Calculated properties

scheelite lanthanum niobate
functional: DFT-PBE
volume: 14.4 Å³ per atom
lab value: LaNbO4 (C2/c): volume 13.95 Å³/atom (diffraction)

RbCsBr$_2$ (P4/mmm)
functional: SevenNet-l3i5 (machine-learned potential)
volume: 39.8 Å³ per atom

Li2TaNbN4 (C2/m)
functional: MACE-MPA-0 (machine-learned potential)
volume: 10.7 Å³ per atom

Al$_3$Ga$_2$As$_3$Sb$_2$ (R3m)
functional: PET-OMat-S (machine-learned potential)
volume: 26.3 Å³ per atom